First-principles data

- cubic potassium tantalate [Pm3̄m]: r2SCAN+D3(BJ)-ATM direction-averaged optical dielectric constant 4.901, n∞ (orientational average) 2.214, optical birefringence (extraordinary minus ordinary) 0.000 [lab value: electronic permittivity = 4.3 (single crystal, infrared reflectivity), refractive index = 2.24 (cubic perovskite, at 633 nm, 298 K)]
- monoclinic Zn₃CdO₂S₂ [C2], biaxial ε∥ = +2%, (001) plane: HSE03 mean atomic volume 16.8 Å³ per atom
- tetragonal magnesium beryllium zinc selenide MgBe₂ZnSe₄ [P4̄2m]: PBEsol single-crystal elastic constant C13 52.01 GPa, single-crystal elastic constant C33 103.1 GPa, single-crystal elastic constant C44 38.10 GPa, polycrystalline Poisson's ratio ν (Hill average) 0.298, longitudinal wave speed cL in a polycrystal 4.974 km s⁻¹, vt (polycrystal) 2.669 km s⁻¹
- CaP4 [P21/c]: WC (remark: doubtful: it includes the strain energy of another functional's geometry) enthalpy of formation -0.49 eV per atom